Computed values

crystal, space group, case, theory, calculated band gap [eV], experimental value
AgI (silver iodide), No. 225, biaxially strained by +1.6% in the (001) plane, LDA, 0.2, unstrained AgI (P63mc): band gap = 2.8 eV
NiAs₂ (nickel arsenide), No. 15, [001] axis strained uniaxially by +2%, SCAN, 0.2, "unstrained NiAs2 (β, rammelsbergite, marcasite type, Pnnm): band gap = 0.05 eV (ceramic, approximate thermal gap from 400-500 K data, sintered sample, resistivity versus temperature)"
Ga₄Se₃S, No. 156, -, LDA, 0.8, -
BiSbS₃, -, "free-standing 2D crystal, +1.6% in-plane biaxial strain", LDA, 0.6, -
Bi2Te3, R-3m, "+1% biaxial strain in the (0001) plane, other dimensions held", r2SCAN, 0.4, "unstrained Bi2Te3 (trigonal, R-3m): band gap = 0.13 eV"
SnGe₃Se₄, No. 6, -, HSE03, 0.9, -
SiO₂, No. 140, -, GLLB-SC, 8.4, "SiO2 (amorphous, fused silica): band gap = 9.0 eV (298 K)"
AlGaSe3, C2/m, -, PBE+D3(BJ), 0.0, -
AlB3As4, Imm2, -, PBEsol+D3(BJ), 0.0, -
Cd₂Ge₂N₃Cl₃, No. 146, -, r2SCAN, 1.4, -
Hf₂TiSe₄Te₂, No. 156, -, LDA, 0.0, -
PbIn₂S₂Te₂, No. 160, -, LDA, 0.0, -
HfSi2N4, Pm, -, HSE06@PBE, 3.6, -
CdSnO₂ (cadmium tin oxide), No. 99, -, PBEsol0, 1.8, -
LaPb2TaO6, C2/m, -, HSE06@PBE, 3.0, -
Be₃ZnO₃Se, No. 6, "ε = +1.5% along [100], all other strain components zero", HSE06@PBE, 1.2, -